Q: What does PET-OMat-S (machine-learned potential) give for orthorhombic Cs2CaClI3 (space group Immm)?
A: The V/N is 48.0 Å3/atom.

Task: estimate the DFT-r2SCAN result for tetragonal Cd2SeO (space group P-4m2).
Answer: bulk elastic modulus 72 GPa

Task: estimate the HSE12 result for tetragonal Ce2Ir3PdSi4 (space group P-4m2) (external pressure of 5 GPa).
Answer: net spin moment 0.20 μB per atom

Task: estimate the DFT (LDA) result for SrIrPd (space group Imma) (on the lattice of SrIrNi).
Answer: theoretical band gap 0.00 eV

Q: What does DFT-r2SCAN give for orthorhombic TiMoNiRu5 (space group Pmm2)?
A: The V/N is 13.7 Å3/atom.

Task: estimate the PBEsol+DMFT result for monoclinic PbCuAsS4 (space group C2).
Answer: theoretical band gap 0.00 eV

Task: estimate the DFT-HSE06 result for Mg2Al2FeS6 (space group C2/m) (remark: doubtful: it includes the strain energy of another functional's geometry).
Answer: E_form -1.22 eV per atom

Q: What does DFT (LDA) give for CsRbSnI6 (space group I-4m2)?
A: The V/N is 40.3 Å3/atom.

Q: What does DFT-PBEsol give for monoclinic BaYLiS3 (space group P2_1/m)?
A: The electron effective mass m* is 0.45 mₑ.

Q: What does Hartree-Fock give for tetragonal calcium tungstate (CaWO4) (space group I4_1/a)?
A: The theoretical band gap is 14.48 eV.

Task: estimate the DFT-HSE06 result for LiNbIrAl (space group F-43m).
Answer: theoretical band gap 0.65 eV

Q: What does DFT-PBEsol give for tetragonal LaW2SiGeC (space group P4mm)?
A: The V/N is 16.3 Å3/atom.

Q: What does DFT-HSE06 give for tetragonal Ir4Zn3Si (space group I4/mmm)?
A: The elastic modulus C33 is 364.7 GPa, the elastic modulus C44 is 119.2 GPa, the Poisson's ratio (Voigt–Reuss–Hill average) is 0.299, the polycrystalline P-wave velocity is 5.080 km/s, the transverse acoustic velocity vT in polycrystalline form is 2.720 km/s and the Debye temperature ΘD from the average sound velocity is 382.1 K.

Task: estimate the vdW-DF2 result for orthorhombic SrCuMnGe2 (space group F222) (ordered I-4m2 structure).
Answer: net spin moment 0.60 μB per atom

Q: What does DFT-PBEsol give for monoclinic Ba3HfZr2P6 (space group C2/m)?
A: The electronic DOS in a window of about ±0.4 eV centered on the Fermi energy is 0.233 states/eV per atom, the G_VRH is 44.77 GPa, the Young's modulus (Voigt–Reuss–Hill average) is 112.5 GPa, the Poisson's ratio (Voigt–Reuss–Hill average) is 0.257, the polycrystalline P-wave velocity is 4.946 km/s and the transverse acoustic velocity vT in polycrystalline form is 2.830 km/s.

Task: estimate the v2-sregTM result for monoclinic CuBS2 (space group P2_1) (uniaxially strained by +0.75% along [001]).
Answer: theoretical Eg (direct) 1.313 eV
In the lab, unstrained CuBS2 (I-42d) shows a band gap of 3.61 eV (powder, UV-Vis diffuse reflectance).

Q: What does vdW-DF2 give for tetragonal LaRuPtSi2 (space group P4/nmm)?
A: The V/N is 19.5 Å3/atom.

Task: estimate the SevenNet-l3i5 (machine-learned potential) result for tetragonal Cs3NbO4 (space group I-42m).
Answer: E_form -2.11 eV per atom

Q: What does DFT (LDA) give for zinc blende magnesium sulfide?
A: The theoretical Eg (direct) is 3.353 eV.

Task: estimate the DFT-PBEsol result for orthorhombic Mn4Fe2InGa (space group Pmmm).
Answer: E_form 0.14 eV per atom

Q: What does WC give for rhombohedral CaSc2FeSe6 (space group R-3) (remark: doubtful: it includes the strain energy of another functional's geometry)?
A: The E_form is -1.16 eV per atom.

Task: estimate the HSE06+D3(BJ) result for triclinic C16H22Br6F2As2Sn (space group P-1) (remark: without LO-TO splitting).
Answer: highest phonon wavenumber at q = 0 (without LO–TO splitting) 3236 cm-1

Task: estimate the MACE-MPA-0 (machine-learned potential) result for tetragonal Zn3S2Se (space group P-4m2).
Answer: E_form -0.78 eV per atom

Task: estimate the DFT-HSE06 result for monoclinic Ba3In2As2P2 (space group Cm) (+0.75% biaxial strain parallel to (001)).
Answer: V/N 31.6 Å3/atom

Task: estimate the DFT-r2SCAN result for orthorhombic PdSn4 (space group Ccce) (+3% axial strain along [100] at fixed cross-section).
Answer: elastic strain energy 7.391 meV/atom and uniaxial stress (tension positive) 3.031 GPa

Task: estimate the DFT (LDA) result for cubic Cs2RbRhO6 (space group Fm-3m) (+2% biaxial strain parallel to (001)) (remark: doubtful: the average over energy may be far from the value at the Fermi level itself, and can even change the other way).
Answer: electronic DOS in a window of about ±0.2 eV centered on the Fermi energy 1.636 states/eV per atom

Task: estimate the DFT-HSE06 result for wurtzite cadmium sulfide.
Answer: theoretical band gap 2.19 eV
When it is measured, the band gap is 2.42 eV (bulk).

Task: estimate the GAM result for trigonal LaScCu2O4 (space group P-3m1).
Answer: V/N 16.3 Å3/atom

Q: What does rSCAN give for tetragonal CoAg2Cu (space group P4/mmm)?
A: The net spin moment is 0.49 μB per atom.

Q: What does MS1 give for tetragonal In3Au2P5 (space group P4/mmm) (remark: doubtful)?
A: The real refractive index (589 nm) is 2.568 and the Im(ñ) at 193 nm is 2.171.

Task: estimate the DFT-HSE06 result for ReFeRhGe (space group F-43m) (remark: doubtful: the cell is unstable against strain in DFT).
Answer: G_VRH 24.85 GPa, Young's modulus (Voigt–Reuss–Hill average) 71.82 GPa, elastic modulus C11 222.6 GPa, elastic modulus C12 215.1 GPa, elastic modulus C44 65.98 GPa and Poisson's ratio (Voigt–Reuss–Hill average) 0.445

Task: estimate the r2SCAN+D3(BJ) result for monoclinic Sn2S3Se (space group C2/m) (+2% biaxial strain parallel to (001)).
Answer: hole effective mass (harmonic mean over directions) 0.944 mₑ, elastic strain energy 4.625 meV/atom and average in-plane stress (tensile positive) 1.528 GPa